Computed values

* lepidocrocite-type VO(OH) (Cmc2_1): r2SCAN+rVV10 density 3.85 g/cm³, energy above competing phases 33 meV/atom, cohesive energy 5.32 eV/atom [measured: VO(OH) (montroseite, Pnma): density 4 g/cm³]
* tetragonal TlIO4 (I4_1/a): r2SCAN formation energy -0.36 eV/atom
* C38-type MnAlGe: PBEsol largest atomic moment 1.72 μB, magnetisation 0.47 T, size of the spin polarisation at Fermi level 59 %, lead of parallel spins over the best other order 7 meV per magnetic atom [measured: ordered moment 1.7 μB (Cu2Sb type, for Mn, M(I) site), saturation magnetisation 0.36 T]
* gamma′-Fe4C: r2SCAN magnetic moment 2.13 μB/atom
* monoclinic CsGeBr2Cl (Cm), gap: HSE06, wavelength: 589, thickness: 500: r2SCAN with independent particles and HSE06's gap, at long wavelengths long-wave refractive index by independent particles 2.18, long-wave birefringence by independent particles 0.292
* Cu2MnS2 (P-3m1): r2SCAN+rVV10 theoretical band gap 0.96 eV
* orthorhombic PrMoO3 (Pnma): a study of an altermagnet's splitting in HSE06 (with r2SCAN+U's k-mesh correction) (remark: from a coarse k-mesh) mean altermagnetic splitting in HSE06 0.012 eV
* tetragonal Be3P2 (I4_1/acd): r2SCAN+rVV10 formation energy -0.33 eV/atom
* Rb2NiP2 (Cmcm): r2SCAN+rVV10 formation energy -0.31 eV/atom
* chalcopyrite LiGaTe2 (I-42d): HSE06 theoretical least direct gap 2.57 eV, theoretical band gap with spin-orbit coupling 2.23 eV, density 4.59 g/cm³, energy above competing phases -36 meV/atom [measured: band gap 2.31 eV (chalcopyrite)]
* monoclinic Cu2VO3(PO4) (Cm): constrained RPA (on PBEsol's bands without spin) repulsion U in the frontier d bands by constrained RPA 2.1 eV, ratio U/W of the frontier d bands by constrained RPA 2.17, ratio of the cost of moving an electron between two ions to its orbitals' spread by hopping 2.51
* orthorhombic CuAu3 (Pmmn): r2SCAN theoretical band gap 0.00 eV [measured: CuAu3 (ordered L1_2, Pm-3m): band gap 0 eV (metallic, no gap)]
* orthorhombic BaVS3 (Cmc2_1): r2SCAN+rVV10 (remark: the magnetic order is undecided) largest atomic moment 0.91 μB, magnetisation 0.10 T, lead of parallel spins over the best other order 0.0 meV per magnetic atom
* triclinic HfTaNbO7 (P1), spin-unpolarized: r2SCAN+rVV10 formation energy -3.27 eV/atom
* ZrNbC2 (I41/amd), (100) surface: r2SCAN surface energy 1.53 J/m2
* rhombohedral RbIO3 (R3m): r2SCAN shear modulus 17 GPa, Young's modulus 41 GPa
* orthorhombic C5H3NI2 (Fmm2): r2SCAN+D4 volume 16.3 Å³/atom [measured: volume 16.30 Å³/atom (148 K, diffraction)]
* tetragonal MnCoP (P4/nmm): r2SCAN density 6.63 g/cm³, energy above competing phases 40 meV/atom, cohesive energy 4.38 eV/atom, states at Fermi level 0.54 per eV per atom
* RbNaCdO2 (I-4m2): DD-r2SCANH with spin-orbit coupling excess of the least direct gap over the band gap by DD-r2SCANH 0.10 eV
* monoclinic CuCoF6 (C2): r2SCAN+U volume 10.7 Å³/atom
* monoclinic CsGeBrCl2 (Cm): HSE06 theoretical band gap 1.74 eV
* YNi4B (P6/mmm): PBEsol formation energy -0.51 eV/atom
* Ti5V2Re (I4/mmm): r2SCAN volume 15.9 Å³/atom
* Tl2PbHfS4 (C2/c): HISS theoretical band gap by HISS 1.55 eV, theoretical excess of the least direct gap over the band gap by HISS 0.95 eV